At the r²SCAN+rVV10 level, Mg3VN2Se2 (P21/m) shows a maximum atomic magnetic moment μ$_{max}$ of 0.67 μB, a μ$_{0M}$ of 0.00 T, an unsigned degree of spin polarisation at E$_{F}$ of 0.00 % and a FM stabilisation energy against the most favourable competing order of -21 meV per magnetic atom.
At the r²SCAN level, Y2CoVN4 (P21/c) shows a maximum atomic magnetic moment μ$_{max}$ of 1.96 μB, a μ$_{0M}$ of 0.00 T and a FM stabilisation energy against the most favourable competing order of -14 meV per magnetic atom.
At the r²SCAN level, NbO$_{4}$Zr (P-1) shows a maximum atomic magnetic moment μ$_{max}$ of 0.48 μB, a μ$_{0M}$ of 0.17 T, an unsigned degree of spin polarisation at E$_{F}$ of 100 % and a FM stabilisation energy against the most favourable competing order of 4 meV per magnetic atom.
At the r²SCAN+U level, CoCuFeNiO$_{4}$ (P2/c) shows a maximum atomic magnetic moment μ$_{max}$ of 3.86 μB, a μ$_{0M}$ of 0.00 T and a FM stabilisation energy against the most favourable competing order of -68 meV per magnetic atom.
According to r²SCAN+rVV10, V2AlAs3 (P3m1) has a maximum atomic magnetic moment μ$_{max}$ of 2.18 μB, a μ$_{0M}$ of 0.00 T, an unsigned degree of spin polarisation at E$_{F}$ of 0.00 % and a FM stabilisation energy against the most favourable competing order of -57.7 meV per magnetic atom.
According to r²SCAN, AlMn$_{2}$Zn (Fm-3m) has a maximum atomic magnetic moment μ$_{max}$ of 3.53 μB, a μ$_{0M}$ of 1.43 T, an unsigned degree of spin polarisation at E$_{F}$ of 39 % and a FM stabilisation energy against the most favourable competing order of 12 meV per magnetic atom.
According to r²SCAN+U, CuMoO$_{4}$ (copper molybdate) (C2/c) has a maximum atomic magnetic moment μ$_{max}$ of 0.73 μB, a μ$_{0M}$ of 0.00 T and a FM stabilisation energy against the most favourable competing order of -8 meV per magnetic atom.
At the r²SCAN level, Ag$_{5}$CsNi$_{3}$ (P4/nmm) (remark: the magnetic order is undecided) shows a maximum atomic magnetic moment μ$_{max}$ of 0.81 μB, a μ$_{0M}$ of 0.14 T, an unsigned degree of spin polarisation at E$_{F}$ of 40 % and a FM stabilisation energy against the most favourable competing order of 0.0 meV per magnetic atom.
According to r²SCAN, NiPd6Cu7 (R-3) (remark: the magnetic order is undecided) has a maximum atomic magnetic moment μ$_{max}$ of 0.82 μB, a μ$_{0M}$ of 0.06 T, an unsigned degree of spin polarisation at E$_{F}$ of 48 % and a FM stabilisation energy against the most favourable competing order of 4 meV per magnetic atom.
At the r²SCAN+rVV10 level, Mn$_{2}$PtTe (I4/mmm) shows a maximum atomic magnetic moment μ$_{max}$ of 3.97 μB, a μ$_{0M}$ of 0.00 T, an unsigned degree of spin polarisation at E$_{F}$ of 0.00 % and a FM stabilisation energy against the most favourable competing order of -113 meV per magnetic atom.
At the r²SCAN level, Mo2CoNiPt3 (P21/m) (remark: the magnetic order is undecided) shows a maximum atomic magnetic moment μ$_{max}$ of 1.65 μB, a μ$_{0M}$ of 0.14 T, an unsigned degree of spin polarisation at E$_{F}$ of 11 % and a FM stabilisation energy against the most favourable competing order of 1 meV per magnetic atom.
At the r²SCAN level, MnFe5Pt2 (P-4m2) shows a maximum atomic magnetic moment μ$_{max}$ of 3.41 μB, a μ$_{0M}$ of 2.07 T, an unsigned degree of spin polarisation at E$_{F}$ of 44 % and a FM stabilisation energy against the most favourable competing order of 74 meV per magnetic atom.
At the r²SCAN+U level, FeO$_{2}$Zn (Cm) shows a maximum atomic magnetic moment μ$_{max}$ of 3.28 μB, a μ$_{0M}$ of 0.00 T and a FM stabilisation energy against the most favourable competing order of -72 meV per magnetic atom.
At the r²SCAN level, CaZr5C3 (P-3) (remark: the magnetic order is undecided) shows a maximum atomic magnetic moment μ$_{max}$ of 0.09 μB, a μ$_{0M}$ of 0.01 T and an unsigned degree of spin polarisation at E$_{F}$ of 16 %.
At the r²SCAN+U level, AlCu$_{5}$FeGa$_{3}$O$_{13}$Sc$_{2}$ (P3m1) shows a maximum atomic magnetic moment μ$_{max}$ of 4.01 μB and a FM stabilisation energy against the most favourable competing order of -9 meV per magnetic atom.
According to r²SCAN+rVV10, CrNbRuSe$_{6}$ (Pc) has a maximum atomic magnetic moment μ$_{max}$ of 2.75 μB, a μ$_{0M}$ of 0.00 T and a FM stabilisation energy against the most favourable competing order of -11 meV per magnetic atom.
According to r²SCAN, FeGe (iron germanide) (I-4m2) has a maximum atomic magnetic moment μ$_{max}$ of 2.83 μB, a μ$_{0M}$ of 0.00 T, an unsigned degree of spin polarisation at E$_{F}$ of 0.00 % and a FM stabilisation energy against the most favourable competing order of -52 meV per magnetic atom. When FeGe (cubic B20, P213) is measured, the saturation moment per atom is 0.5 μB. When FeGe (hexagonal, P6/mmm) is measured, the ordered moment is 1.67 μB (for Fe, 4.2 K).
According to r²SCAN, IrMn$_{4}$Pd$_{3}$ (I4mm) has a maximum atomic magnetic moment μ$_{max}$ of 4.10 μB, a μ$_{0M}$ of 0.00 T, an unsigned degree of spin polarisation at E$_{F}$ of 0.00 % and a FM stabilisation energy against the most favourable competing order of -186 meV per magnetic atom.
At the r²SCAN+rVV10 level, Al$_{10}$Cd$_{3}$Cu$_{2}$Fe$_{9}$Mg$_{4}$ (Pmmm) shows a maximum atomic magnetic moment μ$_{max}$ of 2.15 μB, a μ$_{0M}$ of 0.00 T, an unsigned degree of spin polarisation at E$_{F}$ of 0.00 % and a FM stabilisation energy against the most favourable competing order of -50 meV per magnetic atom.
According to r²SCAN+rVV10, IrMoO$_{5}$ (P2$_{1}$/c) (remark: the magnetic order is undecided) has a maximum atomic magnetic moment μ$_{max}$ of 0.35 μB, a μ$_{0M}$ of 0.00 T, an unsigned degree of spin polarisation at E$_{F}$ of 0.00 % and a FM stabilisation energy against the most favourable competing order of -2 meV per magnetic atom.
According to r²SCAN, Co$_{2}$Cu$_{3}$ (R-3m) (remark: the magnetic order is undecided) has a maximum atomic magnetic moment μ$_{max}$ of 1.91 μB, a μ$_{0M}$ of 0.00 T, an unsigned degree of spin polarisation at E$_{F}$ of 0.00 % and a FM stabilisation energy against the most favourable competing order of -3.6 meV per magnetic atom.
According to r²SCAN+U, Ba$_{2}$NiO$_{5}$Pd (C2/m) (remark: the magnetic order is undecided) has a maximum atomic magnetic moment μ$_{max}$ of 1.01 μB, a μ$_{0M}$ of 0.00 T and a FM stabilisation energy against the most favourable competing order of -1 meV per magnetic atom.
According to r²SCAN+U+rVV10, CuO (cupric oxide) (I4$_{1}$/acd) has a maximum atomic magnetic moment μ$_{max}$ of 0.64 μB, a μ$_{0M}$ of 0.00 T and a FM stabilisation energy against the most favourable competing order of -74.2 meV per magnetic atom. In experiments on CuO (C2/c), the ordered moment is 0.65 μB (for Cu).
At the r²SCAN level, triclinic BaZrNbSe5 (barium zirconium niobium selenide) (P-1) (remark: the magnetic order is undecided) shows a maximum atomic magnetic moment μ$_{max}$ of 0.56 μB, a μ$_{0M}$ of 0.00 T, an unsigned degree of spin polarisation at E$_{F}$ of 0.00 % and a FM stabilisation energy against the most favourable competing order of -2 meV per magnetic atom.
According to r²SCAN+rVV10, BiCu2O3 (I4/mmm) has a maximum atomic magnetic moment μ$_{max}$ of 0.38 μB, a μ$_{0M}$ of 0.00 T, an unsigned degree of spin polarisation at E$_{F}$ of 0.00 % and a FM stabilisation energy against the most favourable competing order of -22.6 meV per magnetic atom.
According to r²SCAN, MnCo2Ga3Ge2 (R-3m) (remark: the magnetic order is undecided) has a maximum atomic magnetic moment μ$_{max}$ of 3.22 μB, a μ$_{0M}$ of 0.00 T, an unsigned degree of spin polarisation at E$_{F}$ of 0.00 % and a FM stabilisation energy against the most favourable competing order of -2 meV per magnetic atom.
According to r²SCAN, AlCoNiO$_{4}$ (I-42d) has a maximum atomic magnetic moment μ$_{max}$ of 1.63 μB, a μ$_{0M}$ of 0.00 T and a FM stabilisation energy against the most favourable competing order of -6 meV per magnetic atom.
According to r²SCAN, GeTi$_{6}$ (C2/c) (remark: the magnetic order is undecided) has a maximum atomic magnetic moment μ$_{max}$ of 0.57 μB, a μ$_{0M}$ of 0.00 T, an unsigned degree of spin polarisation at E$_{F}$ of 2 % and a FM stabilisation energy against the most favourable competing order of -4 meV per magnetic atom.
At the r²SCAN+U+rVV10 level, Fe2O2(OH)2·H2O (P21) shows a maximum atomic magnetic moment μ$_{max}$ of 3.94 μB, a μ$_{0M}$ of 0.00 T and a FM stabilisation energy against the most favourable competing order of -167 meV per magnetic atom.
At the r²SCAN level, Fe$_{9}$Si (R-3m) shows a maximum atomic magnetic moment μ$_{max}$ of 2.76 μB, a μ$_{0M}$ of 2.28 T, an unsigned degree of spin polarisation at E$_{F}$ of 36 % and a FM stabilisation energy against the most favourable competing order of 34 meV per magnetic atom.
At the r²SCAN level, Ba$_{4}$CoFeN$_{4}$ (P4/mmm) (remark: the magnetic order is undecided) shows a maximum atomic magnetic moment μ$_{max}$ of 2.07 μB, a μ$_{0M}$ of 0.21 T, an unsigned degree of spin polarisation at E$_{F}$ of 100 % and a FM stabilisation energy against the most favourable competing order of 0.0 meV per magnetic atom.
According to r²SCAN, AlAs$_{2}$BaMnNi$_{2}$ (I4/mmm) has a maximum atomic magnetic moment μ$_{max}$ of 3.86 μB, a μ$_{0M}$ of 0.00 T, an unsigned degree of spin polarisation at E$_{F}$ of 0.00 % and a FM stabilisation energy against the most favourable competing order of -433 meV per magnetic atom.